Calculations on Mg₇Co₂O₉ (space group C2/m) with HSE06 yield a calculated energy band gap of 4.5 eV.

With PBEsol, we obtain for SrAgAs (space group F4̄3m) an atomic volume of 25 A^3/atom. Experimentally, SrAgAs (P63/mmc) has a volume of 24.55 Å³/atom (diffraction).